We ran DFT (PBE) on Ge3C (space group P2/m) ((001) in-plane biaxial strain of +2.4%) and found that its volume is 19 Å³/atom.
We ran GW (G0W0 from PBEsol) on WMoS2Se2 (space group Cm) (+3.6% uniaxial strain along [001]) and found that its calculated band gap is 1.1 eV. Experimentally, WMoS2Se2 (alloy, P63/mmc) has an optical gap of 1.74 eV (nanostructure, UV-Vis absorbance).
When VZrN2 (space group R-3m) (at 8 GPa) is calculated with r2SCAN meta-GGA, the change in volume is -2.684 %.
We ran DFT (PBEsol) on Mn3Fe3SnGe (space group P-6m2) (at 2.5 GPa) and found that its lattice constant a is 5.207 Å, its lattice constant c is 4.137 Å, its density is 8.952 g/cm³, its mean distance to the nearest neighbour is 2.478 Å, its shortest distance from Ge to its first shell of neighbours is 2.593 Å and its longest distance from Ge to its first shell of neighbours is 2.607 Å.
We ran DFT (PBEsol) on V4BaCs2O12 (space group P4/mmm) and found that its hole mass (harmonic mean over directions) is 2.780 m_e.
When CSi7 (space group Amm2) is calculated with r2SCAN meta-GGA, the volume is 17 Å³/atom.
We ran optB88-vdW on C (space group Fd-3m) and found that its volume is 6 Å³/atom. When it is measured, the volume is 5.67 Å³/atom (303 K, diffraction).
We ran DFT (PBEsol) on cadmium metastannate (CdSnO3) (space group C2/m) (remark: doubtful) and found that its hole mass (harmonic mean over directions) is 2.643 m_e.
We ran PET-OMAD-S+D3(BJ) (machine-learned potential) on beta-Si3N4 (space group P63/m) (+3% biaxial strain in the (11-20) plane) and found that its energy relative to the unstrained cell is 25.05 meV/atom and its mean in-plane stress, positive in tension is 12.57 GPa.
We ran DFT-LDA on MoCrS4 (space group P-6m2) and found that its volume is 16 Å³/atom.
We ran HSE06@PBE on Cs2FCl (space group R-3m) ((0001) in-plane biaxial strain of +1.2%) and found that its calculated band gap is 6.4 eV.
We ran DFT (PBE) on NiIn2 (space group P-3m1) and found that its volume is 20 Å³/atom.